Formula, Space group, System, experimental value, Theory, Remark, Result
InAlSe3, R-3, -, -, r²SCAN, -, effective mass of electrons 0.07 m_0
TiPt2PdSi4, Pm, -4.5% isotropic strain within the (001) plane, -, r²SCAN, -, distance from silicon to the furthest atom in its first coordination sphere 2.629 Å; strain perpendicular to the (001) plane 4.677 %
cubic perovskite PbTiO3, -, -, "PbTiO3 (phase not stated): Poisson's ratio = 0.2 (approximate, ceramic with PbTiO3 main phase); PbTiO3 (P4mm): Debye temperature = 337 K (polycrystal, calorimetric, specific heat)", revTPSS, -, Poisson's ratio (Voigt–Reuss–Hill average) 0.270; polycrystalline P-wave velocity 6.314 km/s; polycrystalline shear wave velocity 3.546 km/s; Debye temperature derived from elastic moduli 510.1 K
Co2PtGe, Fm-3m, -, -, SevenNet-l3i5 (machine-learned potential), without LO-TO splitting, ω_max(Γ) 229 1/cm